Calculated properties

At the GGA-PBEsol level, Lu3RuGa2Zn3 (P-62m) shows a DOS within ~0.2 eV of E_F of 0.849 states/eV per atom, a modulus of rigidity (Hill average) of 37.66 GPa, an E_Hill of 99.51 GPa, an elastic stiffness constant C11 of 133.3 GPa, an elastic stiffness constant C12 of 60.75 GPa and an elastic stiffness constant C13 of 82.65 GPa.

According to GGA-PBEsol, Cd5Zn3S7Te (Cm) has an electron effective mass m* of 0.12 m_0.

According to r2SCAN meta-GGA, In2ZnN (Cmcm) (under uniaxial strain of +1.5% in the [100] direction) has a longest In–neighbour distance in the first coordination sphere of 2.710 Å and a mean ε_trans of -0.332 %.

According to EAM (force field), Pd2Pt2Ni7 (C2/m) has a min. optical phonon freq. at Γ (imag. as negative) of 63.90 cm^-1.

According to HSE06 hybrid DFT, Zr2IrNi3Si4 (P-4m2) (+1% (001) biaxial strain) has a calculated energy gap of 0.00 eV.

According to PET-OMAD-S (machine-learned potential), Sc5In2N7 (C2/m) (C2/m-ordered, unlike-pair fraction 38%) (remark: without LO-TO splitting) has a highest Γ-point phonon frequency of 619 cm^-1.

According to GGA-PBEsol, CaNiO2 (P4/mmm) (at p = 8 GPa) (remark: doubtful) has a mean Fermi speed of 2.471 10⁵ m/s, a spin polarization near the Fermi level of -46.40 % and a max. atomic spin moment m_s of 0.315 Bohr magnetons.

According to rev-vdW-DF2, super-tetragonal BiFeO3 (under uniaxial strain of +3% in the [100] direction) has a max. atomic spin moment m_s of 3.670 Bohr magnetons, an E(ε) − E(0) of 4.866 meV atom⁻¹ and an applied uniaxial stress (σ > 0 for tension) of 4.086 GPa. As measured, BiFeO3 (R3c) has an ordered moment of 3.9 μB (for Fe, give or take 0.2, including the spin that spreads onto neighbouring oxygen, at 5 K, by inelastic neutron scattering, on a single crystal).